| formula | symmetry | system | method | remark | result | observed |
|---|---|---|---|---|---|---|
| HfZr2Si3N8 | Pm | - | PBEsol | - | mean atomic volume 13.1 Å3/atom | - |
| NbScSi2(010) surface | Pmc2_1, #26 | 15.6 Å thick | LDA | doubtful: it includes the strain energy of another functional's geometry | surface energy σ 2.38 J m-2 | - |
| gamma-MoC | P-6m2 | W substituting for Mo, 1 in 18 | PBEsol | - | unit cell dimension a 2.893 Å; unit-cell parameter c 2.808 Å; average of the 6 shortest interatomic distances from the doping site 2.181 Å; volume change per atom 0.087 % | - |
| InSn | P63/mmc | (10-10) surface, 12.0 Å film | PBE | - | E_vac − E_F 3.93 eV | - |
| graphite (carbon) | P6_3/mmc, #194 | two-dimensional (2D) nanosheet, thickness of 3 layers | r2SCAN+rVV10 | doubtful | E_vac − E_F 4.33 eV | C (graphene monolayer, P63/mmc): work function = 4.65 eV (monolayer, ultraviolet photoemission spectroscopy) |
| BaCa3Ti4O12 | Im-3m | - | r2SCAN | - | ΔH_f -3.38 eV/atom | - |
| Al2O3 | R3m | (11-20) surface, 9.1 Å film | HSE06@PBE | - | calculated min. direct gap 5.229 eV | bulk Al2O3 (corundum, R-3c): band gap = 9.1 eV (300 K, normal-incidence specular reflectance) |
| YGa2 | P6/mmm | neutral Ga vacancy, 24-atom cell | PBE | - | electronic density of states near the Fermi level (within about 0.4 eV) 0.551 states/eV per atom | - |
| Al2GaIn2N5 | R3m, #160 | substitutional lead on the indium site (PbIn) (site 2 of 2), 1/6 substitution | PBE | doubtful | M_tot per cell 0.000 μB; maximum atom-resolved spin moment 0.000 μB | - |
| rock-salt titanium mononitride | Fm-3m, #225 | substitutional phosphorus on the nitrogen site (PN), 1/16 substitution | PBE | - | electronic density of states near the Fermi level (within about 0.4 eV) 0.434 states/eV per atom | - |
| dizirconium silicide(101) surface | I4/mcm, #140 | 10.3 Å thick | RPBE | - | E_vac − E_F 3.17 eV | - |
| titanium monosilicide | - | film, in (010) orientation,, about 13 Å thick, with hafnium in place of the outermost titanium | PBE | - | E_vac − E_F 3.38 eV | - |
| InAlGa2As3Sb | Pmm2, #25 | - | PBE+D3(BJ) | doubtful: it includes the strain energy of another functional's geometry | enthalpy of mixing ΔH_mix from the Pmm2 end members Ga2Al2As3Sb and Ga2In2As3Sb -0.683 meV atom⁻¹ | - |
| Zn3Mg2Te5(010) surface | R3m, #160 | 6.6 Å thick | PBEsol | - | average distance from each atom to its closest neighbor 2.629 Å; slab thickness between the outermost nuclei 4.981 Å; min. internuclear distance 2.558 Å | - |
| TaMn2Al | Fm-3m | (110) surface, 4.2 Å film | PBEsol | - | magnetic moment 0.81 μB per atom | - |
| Hf2SSeTe2 | P3m1 | I substituting for S, 1 in 4 | optB88-vdW | - | electronic density of states near the Fermi level (within about 0.4 eV) 0.401 states/eV per atom | - |
| cubic zirconium mononitride | - | neutral zirconium vacancy (VZr), supercell of 32 atoms, under nitrogen-rich conditions | PBEsol | doubtful | formation energy -0.30 eV | - |
| RuCo(11-20) surface | R-3m, #166 | 5.2 Å thick | PBEsol | - | average distance from each atom to its closest neighbor 2.439 Å; slab thickness between the outermost nuclei 3.638 Å; min. internuclear distance 2.426 Å | - |
| bcc iron | - | cobalt on a lattice site (CoFe), 1/32 substitution | PBE | - | unit cell dimension a 2.833 Å; average of the 8 shortest interatomic distances from the doping site 2.450 Å; volume change per atom 0.342 % | - |
| Al3Zn2(010) surface | Immm, #71 | 14.2 Å thick | PBEsol | - | average distance from each atom to its closest neighbor 2.750 Å; slab thickness between the outermost nuclei 12.52 Å; min. internuclear distance 2.724 Å | - |
| SiGe | Pm, #6 | - | PBE | - | calculated maximum gap around the Fermi energy 0.315 eV; calculated HOMO-LUMO energy gap ΔE_HL 0.315 eV | Si0.5Ge0.5 (alloy, amorphous): optical gap = 1.43 eV (film, hydrogenated a-Si,Ge:H, about 50 at.% Ge, magnetron sputtered, Tauc plot) |
| T′-neodymium cuprate | I4/mmm, #139 | - | MACE-MPA-0 (machine-learned potential) | - | mean atomic volume 13.9 Å3/atom | volume = 13.45 Å³/atom (20 K, diffraction) |
| ZnO | - | (110) film, about 9 Å thick | PBEsol | - | unit cell dimension a 3.022 Å; lattice parameter b 4.274 Å; average distance from each atom to its closest neighbor 2.046 Å; thickness between the outermost atoms 7.451 Å | - |
| TiSi2O6 | C222, #21 | substitutional tantalum on the titanium site (TaTi), 1/4 substitution | r2SCAN+rVV10 | - | M_tot per cell 1 μB; maximum atom-resolved spin moment 0.250 μB | - |
| ZrNi2 | Fd-3m | neutral Zr vacancy, 24-atom cell, Ni-rich | PBE | - | formation energy -0.75 eV | - |
| SrEuO2 | P4/mmm, #123 | - | r2SCAN | - | average Fermi velocity 1.194 10⁵ m/s; maximum atom-resolved spin moment 6.682 μB | - |
| VTaO5(010) surface | P2_1/m, #11 | 3.7 Å thick | PBE | - | ionization potential 6.95 eV | - |
| CuO | P42/mmc | (101) surface, 12.6 Å film | LDA | - | calculated electronic band gap 0.00 eV | - |
| ZnCdMg6O8 | P2/m, #10 | neutral hydrogen in an interstitial position (H_{i}), 32-atom supercell | r2SCAN | - | largest host-atom relaxation distance 0.351 Å | - |
| Ga3TeSe2 | Cm | - | PBE+D3(BJ) | - | unit cell dimension a 16.30 Å; lattice parameter b 3.891 Å; unit-cell parameter c 12.21 Å; density 5.185 g/cc; average distance from each atom to its closest neighbor 2.494 Å; β angle of the conventional unit cell 125.1 ° | - |
| NbTa3P4 | C2, #5 | - | LDA | - | mean atomic volume 15.2 Å3/atom | - |
| Nb2As3P(010) surface | Cm, #8 | 8.3 Å thick | PBEsol | - | surface energy σ 1.84 J m-2 | - |